Calculated properties

r2SCAN gives NbP (niobium phosphide) (P$\bar{6}$m2, No. 187) ((10$\bar{1}$0) plane strained biaxially by -1.5%) a density of states within about 0.2 eV of the Fermi level of 0.262 states/eV per atom, a mean Fermi velocity of 3.409 10⁵ m/s, an energy relative to the unstrained cell of 8.980 meV/atom and a mean in-plane stress, positive in tension of -5.702 GPa.

AM05 gives LuAuGe (lutetium gold germanide) (P6$_{3}$mc, No. 186) (remark: doubtful) a density of states within about 0.2 eV of the Fermi level of 0.143 states/eV per atom.

LDA predicts that TaMoS$_{3}$Se (P3m1, No. 156) (under biaxial strain of +1.6% in the (0001) plane, other dimensions fixed) has a density of states within about 0.2 eV of the Fermi level of 0.425 states/eV per atom.

LDA predicts that TaWS$_{4}$ (tantalum tungsten sulfide) (P$\bar{6}$m2, No. 187) ((0001) plane strained biaxially by +1.5%) has a density of states within about 0.2 eV of the Fermi level of 0.419 states/eV per atom.

LDA predicts that hcp Al (P6$_{3}$/mmc, No. 194) has a density of states within about 0.2 eV of the Fermi level of 0.405 states/eV per atom, a mean Fermi velocity of 15.11 10⁵ m/s, a shear modulus (Hill average) of 21.76 GPa, a Young's modulus (Hill average) of 59.89 GPa, an elastic constant C11 of 122.7 GPa and an elastic constant C12 of 63.52 GPa. Experimentally, Al (Fm-3m) has a shear modulus of 26.1 GPa and a Young's modulus of 69 GPa (wire).

LDA gives bcc Ni a density of states within about 0.2 eV of the Fermi level of 1.830 states/eV per atom, a mean Fermi velocity of 2.917 10⁵ m/s, a largest spin moment on one atom of 0.000 μB, an energy relative to the fcc structure of 103.9 meV/atom and a spin polarisation near the Fermi level of -66.91 %. In the lab, Ni (fcc, Fm-3m) shows an ordered moment of 0.6 μB (for Ni, 0 K, neutron diffraction).

PW91 gives the Zr-Pd compound ZrPd$_{5}$ (F$\bar{4}$3m, No. 216) a density of states within about 0.2 eV of the Fermi level of 0.726 states/eV per atom.

RPBE gives La$_{2}$CuTiS$_{6}$ (lanthanum copper titanium sulfide) (Fm$\bar{3}$m, No. 225) a density of states within about 0.2 eV of the Fermi level of 0.303 states/eV per atom.

PBE gives the Zr-Ru-Bi compound ZrRuBi (P$\bar{6}$2m, No. 189) a density of states within about 0.2 eV of the Fermi level of 0.673 states/eV per atom.

PBE predicts that SrPbDySbO$_{6}$ (F$\bar{4}$3m, No. 216) (constrained to the SrBaDySbO$_{6}$ lattice) has a density of states within about 0.2 eV of the Fermi level of 0.669 states/eV per atom, a spin polarisation near the Fermi level of -100 % and a largest spin moment on one atom of 4.818 μB.

r2SCAN predicts that Th2AsN2 (I4/mmm) (at 2 GPa) has a density of states within about 0.2 eV of the Fermi level of 0.588 states/eV per atom.

r2SCAN gives the Ti-Ta-Co-Al compound TiTaCoAl$_{3}$ (Amm2, No. 38) ((010) plane strained biaxially by +0.75%) a density of states within about 0.2 eV of the Fermi level of 0.409 states/eV per atom, an energy relative to the unstrained cell of 1.012 meV/atom and a mean in-plane stress, positive in tension of 1.562 GPa.

PBE predicts that the Be-Zn compound BeZn$_{2}$ (Amm2, No. 38) ((100) plane strained biaxially by -1%) has a density of states within about 0.2 eV of the Fermi level of 0.192 states/eV per atom, an energy relative to the unstrained cell of 1.541 meV/atom and a mean in-plane stress, positive in tension of -1.585 GPa.

r2SCAN predicts that TiMoN$_{2}$ (titanium molybdenum nitride) (P$\bar{6}$m2, No. 187) ((0001) plane strained biaxially by -0.5%) has a density of states within about 0.2 eV of the Fermi level of 0.482 states/eV per atom, an energy relative to the unstrained cell of 0.393 meV/atom and a mean in-plane stress, positive in tension of -2.075 GPa.

PBEsol gives the Ru-Cu-Al compound Ru$_{2}$CuAl (Pmn2$_{1}$, No. 31) ((001) plane strained biaxially by +4.5%) a density of states within about 0.2 eV of the Fermi level of 0.946 states/eV per atom, an energy relative to the unstrained cell of 54.87 meV/atom and a mean in-plane stress, positive in tension of 14.84 GPa.

PBEsol gives L21 CrCo$_{2}$Al a density of states within about 0.2 eV of the Fermi level of 0.967 states/eV per atom, a mean Fermi velocity of 1.274 10⁵ m/s, a spin polarisation near the Fermi level of 99.52 % and a largest spin moment on one atom of 1.496 μB.